{"formula": "rock-salt EuSe", "sg": "Fm-3m", "lab value": "C11 = 116 GPa (cubic, 77 K), C12 = 12 GPa (cubic, 77 K)", "xc": "vdW-DF2", "shear modulus of a randomly oriented polycrystal [GPa]": 28.7, "polycrystalline Young's modulus E [GPa]": 69.7, "Poisson's ratio (polycrystalline average)": 0.213, "C11 [GPa]": 99.2, "C12 [GPa]": 11.1, "C13 [GPa]": 11.1}
{"formula": "Mo5Ge3", "sg": "P63/mcm", "xc": "optB88-vdW", "spin magnetic moment of Mo [μ_B]": 0.00}
{"formula": "chalcopyrite silver indium selenide", "sg": "I-42d, No. 122", "lab value": "a = 6.102, c = 11.69 Å (chalcopyrite, 298 K)", "xc": "revPBE+D3", "unit-cell parameter a [Å]": 6.106, "cell parameter along the c axis [Å]": 11.776}
{"formula": "cubic Ni2TaAl", "sg": "Fm-3m, No. 225", "xc": "DFT-PBE", "formation energy [eV atom⁻¹]": -0.47}
{"formula": "strontianite (strontium carbonate)", "lab value": "bulk modulus = 62 GPa (powder, high-pressure X-ray diffraction)", "xc": "HSE06+D3", "K_0 [GPa]": 66}
{"formula": "magnesium aluminate spinel", "sg": "Fd-3m, No. 227", "lab value": "a = 8.086 Å (spinel)", "xc": "RPBE", "unit-cell parameter a [Å]": 8.235}
{"formula": "triclinic AgPd(IO3)3", "sg": "P-1, No. 2", "case": "r2SCAN-optimized structure", "xc": "G0W0 from PBE", "calculated energy band gap [eV]": 3.15}
{"formula": "GaCl3", "sg": "C2/m", "xc": "r²SCAN0", "calculated smallest direct gap [eV]": 6.93}
{"formula": "trigonal LiCAF", "sg": "P-31c, No. 163", "lab value": "Young's modulus = 96 GPa (trigonal, 300 K)", "xc": "revPBE+D3", "shear modulus of a randomly oriented polycrystal [GPa]": 36.4, "polycrystalline Young's modulus E [GPa]": 92.2, "Poisson's ratio (polycrystalline average)": 0.268, "C11 [GPa]": 113, "C12 [GPa]": 40.1, "C13 [GPa]": 47.2}
{"formula": "scacchite (manganese(II) chloride)", "xc": "r²SCAN+D3", "remark": "D3 may have made this false; in its own antiferromagnetic order", "magnetic moment [μ_B/atom]": 0.00}
{"formula": "cubic Pd2HfGa", "sg": "Fm-3m, No. 225", "xc": "r²SCAN+rVV10", "cohesion energy [eV atom⁻¹]": 5.41}
{"formula": "magnesite (magnesium carbonate)", "lab value": "formation enthalpy = -1096.2 kJ/mol (magnesite, 298 K)", "xc": "HSEsol", "formation energy [eV atom⁻¹]": -2.20}
{"formula": "LuNi2B2C", "sg": "I4/mmm", "lab value": "a = 3.464, c = 10.631 Å (diffraction)", "xc": "PBE+D3", "unit-cell parameter a [Å]": 3.438, "cell parameter along the c axis [Å]": 10.473}
{"formula": "PbFe12O19", "sg": "P63/mmc", "lab value": "volume = 10.44 Å³/atom (diffraction)", "xc": "PBE0", "mean atomic volume [Å³ per atom]": 10.8}
{"formula": "orthorhombic calcium tantalum oxynitride", "sg": "Pmc2_1, No. 26", "xc": "rev-vdW-DF2", "formation energy [eV atom⁻¹]": -2.59}
{"formula": "Tl3AsS4", "sg": "Pnma", "lab value": "volume = 27.39 Å³/atom (diffraction)", "xc": "DFT-PBEsol", "mean atomic volume [Å³ per atom]": 26.6}
{"formula": "zinc-blende InAs", "sg": "F-43m", "case": "on the r2SCAN+rVV10 structure", "lab value": "band gap = 0.35 eV (zincblende, 300 K)", "xc": "HSE06 with spin-orbit coupling", "calculated energy band gap [eV]": 0.30}
{"formula": "orthorhombic erbium monosilicide", "sg": "Cmcm, No. 63", "lab value": "a = 4.19, b = 10.35, c = 3.78 Å (diffraction, on the paper's own axes)", "xc": "DFT-PBEsol", "unit-cell parameter a [Å]": 4.178, "unit cell dimension b [Å]": 10.324, "cell parameter along the c axis [Å]": 3.767}
{"formula": "Heusler Ni2TiGa", "lab value": "formation enthalpy = -170 kJ/mol (298 K, direct reaction calorimetry)", "xc": "vdW-DF3-opt2", "formation energy [eV atom⁻¹]": -0.55}
{"formula": "CuCrO2", "sg": "R-3m", "lab value": "formation enthalpy = -670.8 kJ/mol (delafossite 3R, powder, 298 K, third-law analysis of literature emf data with measured heat capacity)", "xc": "revPBE", "formation energy [eV atom⁻¹]": -1.32}
{"formula": "NaNO2", "sg": "Imm2", "xc": "rVV10", "shear modulus of a randomly oriented polycrystal [GPa]": 12.2, "polycrystalline Young's modulus E [GPa]": 32.5, "Poisson's ratio (polycrystalline average)": 0.329, "C11 [GPa]": 38.2, "C12 [GPa]": 26.9, "C13 [GPa]": 12.4}
{"formula": "fluorite-type titanium hydride", "lab value": "volume = 7.42 Å³/atom (diffraction)", "xc": "PET-OMATPES (a learned potential that was trained on r²SCAN), at its own relaxed structure and not DFT's", "mean atomic volume [Å³ per atom]": 7.1}
{"formula": "cubic yttrium oxide", "lab value": "bulk modulus = 145 GPa", "xc": "LAK", "K_0 [GPa]": 145}
{"formula": "orthorhombic CuSe3Br", "sg": "Pmna, No. 53", "xc": "rev-vdW-DF2, Reuss's bound, as under hydrostatic pressure", "K_0 [GPa]": 16}
{"formula": "potassium blue bronze (K3Mo10O30)", "xc": "DFT-HSE06", "formation energy [eV atom⁻¹]": -1.96}
{"formula": "FeB-type YPt", "xc": "r²SCAN0", "unit-cell parameter a [Å]": 7.006, "unit cell dimension b [Å]": 4.521, "cell parameter along the c axis [Å]": 5.541}
{"formula": "rhombohedral chromium tribromide", "lab value": "a = 6.29, c = 18.3 Å (DO5)", "xc": "r²SCAN+rVV10", "unit-cell parameter a [Å]": 6.326, "cell parameter along the c axis [Å]": 18.326}
{"formula": "monoclinic antimony telluroiodide", "sg": "C2/m, No. 12", "case": "at the r2SCAN+rVV10 geometry", "lab value": "SbTeI (phase not stated): optical gap = 1.25 eV (along c, light polarised E parallel to c)", "xc": "DFT-HSE06", "calculated energy band gap [eV]": 1.19}
{"formula": "CeN", "sg": "Fm-3m", "lab value": "a = 5.02 Å (NaCl type)", "xc": "DFT (LDA)", "unit-cell parameter a [Å]": 4.960}
{"formula": "CrS", "sg": "C2/c", "lab value": "formation enthalpy = -155.6 kJ/mol (monoclinic, 298 K)", "xc": "optB86b-vdW", "formation energy [eV atom⁻¹]": -0.57}
{"formula": "orthorhombic palladium disulfide", "lab value": "formation enthalpy = -81.2 kJ/mol, or -0.281 eV/atom (298 K)", "xc": "PBE+D3", "formation energy [eV atom⁻¹]": -0.30}
{"formula": "Li2BeF4", "sg": "R-3", "lab value": "a = 13.29, c = 8.91 Å (diffraction)", "xc": "rVV10", "unit-cell parameter a [Å]": 13.354, "cell parameter along the c axis [Å]": 8.934}